DFT results

PET-OMat-S (machine-learned potential) gives orthorhombic MnFe2Ga3 (Cmmm) (remark: without LO-TO splitting) a highest zone-center phonon of 258 cm-1.

DFT-HSE06 gives Ni2Cu2Sn3 (Amm2) (remark: without LO-TO splitting) a highest zone-center phonon of 223 cm-1.

DFT-PBEsol predicts that tetragonal La2GaTe (P4/mmm) (remark: without LO-TO splitting) has a highest zone-center phonon of 164 cm-1.

In experiments on CO2 (alpha-CO2 (cubic), Pa-3), the highest zone-centre phonon is 2344 cm⁻¹ (film, 65 K, infrared transmission spectroscopy). DFT (LDA) gives CO2 (P42/mnm) (at 0.5 GPa) (remark: without LO-TO splitting) a highest zone-center phonon of 2390 cm-1.

DFT-PBEsol predicts that Pd2Ni2SnGe (C2/m) (remark: without LO-TO splitting) has a highest zone-center phonon of 281 cm-1.

DFT (LDA) predicts that hexagonal neptunium nitride (P6_3mc) (remark: without LO-TO splitting) has a highest zone-center phonon of 381 cm-1.

MACE-MPA-0 (machine-learned potential) predicts that NaLiRu2Se6 (C2) (remark: without LO-TO splitting) has a highest zone-center phonon of 323 cm-1.

PET-MAD-S 1.6+D3(BJ) (machine-learned potential) predicts that triclinic C4H12P10S8 (P-1) (pressure: 2 GPa) (remark: doubtful: it relaxed to a cell whose proportions differ from the given one's by over 8%; without LO-TO splitting) has a highest zone-center phonon of 2690 cm-1.